First-principles data

1. herzenbergite (SnS), under 2 GPa: HSEsol calculated energy band gap 1.0 eV; vs observed: SnS (orthorhombic, Pnma) at ambient pressure: band gap 1.08 eV (single crystal, 300 K, indirect, optical absorption)
2. NiCu (space group Pmma): DFT-HSE06 calculated energy band gap 0.0 eV
3. ScGaAlN3 (space group Imm2), at 7.5 GPa: PET-OMAD-S (machine-learned potential) volume per atom 9 Å³/atom
4. Zn2Sc6O (space group Fm-3m): MS0 E_form -0.8 eV/atom
5. ScAgCuSi (space group F-43m): DFT-HSE06 compression modulus 110 GPa
6. Mg2NiCu3 (space group R-3m): DFT-r2SCAN E_form -0.1 eV/atom
7. Hf3N4 (space group C2/m): DFT-r2SCAN volume per atom 13 Å³/atom; vs observed: Hf3N4 (I-43d): volume 10.75 Å³/atom (diffraction)
8. SrIr3Ga2 (space group P6/mmm): DFT-r2SCAN D_calc 12.57 g/cm³, mean nearest-neighbour distance 2.652 Å, a-axis length 5.604 Å, unit cell dimension c 3.905 Å, average distance from the Ir site to its 8 nearest neighbors 2.669 Å
9. In4GaSb5 (space group Imm2), +2.4% (001) biaxial strain: PET-OMAD-S (machine-learned potential) strain energy 6.409 meV/atom, mean biaxial stress (tension positive) 1.248 GPa
10. In4AsPBi2 (space group I-4): PET-MAD-S 1.6 (machine-learned potential) (remark: without LO-TO splitting) highest phonon wavenumber at q = 0 (without LO–TO splitting) 290 cm⁻¹
11. Ti7VC4 (space group R3m): MACE-MPA-0 (machine-learned potential) polycrystalline shear modulus in the Voigt-Reuss-Hill approximation 60.92 GPa, modulus of elasticity (Hill average) 158.9 GPa, elastic stiffness coefficient c11 253.3 GPa, elastic stiffness coefficient c12 92.16 GPa, elastic stiffness coefficient c13 70.36 GPa, elastic stiffness coefficient c33 246.8 GPa
12. Gd3ScO (space group Pm-3m), at 4.5 GPa: DFT-HSE06 (remark: not the ground state) density of states within about 0.2 eV of the Fermi energy 0.586 states/eV per atom, spin polarization near EF 10.29 %, largest atomic spin magnetic moment 7.240 μ_B
13. Ba2MgIn3 (space group Cm), -1.5% (001) biaxial strain: r2SCAN+SOC density of states within about 0.2 eV of the Fermi energy 0.476 states/eV per atom
14. Sn2HfS3Se3 (space group P3m1): HSE06+D3(BJ) lowest zone-centre optic mode frequency (negative when imaginary) 23.08 cm⁻¹
15. Ti3RuPt2Fe3Al3 (space group Imm2): DFT-PBEsol net magnetic moment μ 0.1 μB/atom
16. Ir2Au (space group I4/mmm), on the lattice of Ir2Pt: DFT-PBEsol basal-plane ρλ 6.000 10⁻¹⁶ Ω m², out-of-plane (c-axis) ρλ product 6.050 10⁻¹⁶ Ω m²
17. Ca4As2HBr (space group R-3m): DFT-PBEsol E_form -1.2 eV/atom
18. Au3Cu (space group I4/mmm), -2.4% (100) biaxial strain: DFT-r2SCAN density of states within about 0.2 eV of the Fermi energy 0.277 states/eV per atom, average band velocity magnitude at EF 11.58 10⁵ m/s, strain energy 3.205 meV/atom, mean biaxial stress (tension positive) -1.738 GPa
19. GaAl2As3 (space group P3m1): DFT-r2SCAN a-axis length 4.013 Å, unit cell dimension c 9.824 Å, D_calc 4.224 g/cm³, mean nearest-neighbour distance 2.455 Å, shortest center-to-vertex distance in the As coordination polyhedron 2.454 Å, maximum first-shell bond length around arsenic 2.461 Å
20. Rb2K2BeP2 (space group R3m): DFT (LDA) hole eff. mass (directional harmonic avg.) 1.789 m₀, mixing enthalpy with respect to R-3m Rb4BeP2 and R-3m K4BeP2 6.695 meV/atom
21. InGaPSb (space group P222_1): DFT-r2SCAN volume per atom 27 Å³/atom
22. In2Ga2PAs3 (space group R3m), +3% biaxial strain in the (10-10) plane: Hartree-Fock strain energy 23.37 meV/atom, mean biaxial stress (tension positive) 4.515 GPa
23. RbTl2TaO4 (space group Cm): DFT-PBEsol electron band mass 0.76 m₀
24. La6BiPSe4 (space group C2/m): PET-OMat-S (machine-learned potential) polycrystalline shear modulus in the Voigt-Reuss-Hill approximation 30.68 GPa, modulus of elasticity (Hill average) 79.03 GPa, νH 0.288, longitudinal acoustic velocity (polycrystalline average) 3.988 km/s, transverse acoustic velocity vT in polycrystalline form 2.177 km/s, Debye temperature from elastic constants 233.4 K
25. Sc3InY2N6 (space group Pmmm): DFT-r2SCAN electron band mass 0.31 m₀
26. Zn3WN4 (space group I-42m): PET-OMAD-S (machine-learned potential) elastic stiffness coefficient c44 78.31 GPa, νH 0.326, longitudinal acoustic velocity (polycrystalline average) 5.630 km/s, transverse acoustic velocity vT in polycrystalline form 2.863 km/s, Debye temperature from elastic constants 416.8 K
27. CoGe (space group P6/mmm): r2SCAN+SOC density of states within about 0.2 eV of the Fermi energy 0.374 states/eV per atom
28. K2MoOF5 (space group I4mm): DFT-HSE06 E_form -2.7 eV/atom
29. SrNiAuZn (space group R3m): DFT-PBEsol (remark: without LO-TO splitting) highest phonon wavenumber at q = 0 (without LO–TO splitting) 220 cm⁻¹
30. Li2Tl2STe3 (space group C2), -0.5% (001) biaxial strain: evGW@r2SCAN calculated min. direct gap 1.667 eV
31. Sn2Ge3S2Se3 (space group R3m): DFT-PBEsol (remark: doubtful: it relaxed to a cell whose proportions differ from the given one's by over 8%) volume per atom 23 Å³/atom
32. MgMoN2 (space group P6_3/mmc): DFT-HSE06 calculated min. direct gap 2.392 eV